Computed values

According to r²SCAN+D3(BJ), trigonal ZrTiSnTe6 (space group P3m1, no. 156) has a cell volume per atom of 30.2 Å³ per atom.
According to vdW-DF2, rhombohedral BaSiF6 (space group R-3m, no. 166) has a cell volume per atom of 13.8 Å³ per atom. Experiment gives BaSiF6 (R-3m) a volume of 13.08 Å³/atom (diffraction).
According to PBEsol+D3(BJ), CsLiMgS2 (space group I-4m2) has a cell volume per atom of 22.9 Å³ per atom.
At the DFT (PBEsol) level, tetragonal ScTa2Al4 (space group I4/mmm, no. 139) shows a cell volume per atom of 17.4 Å³ per atom.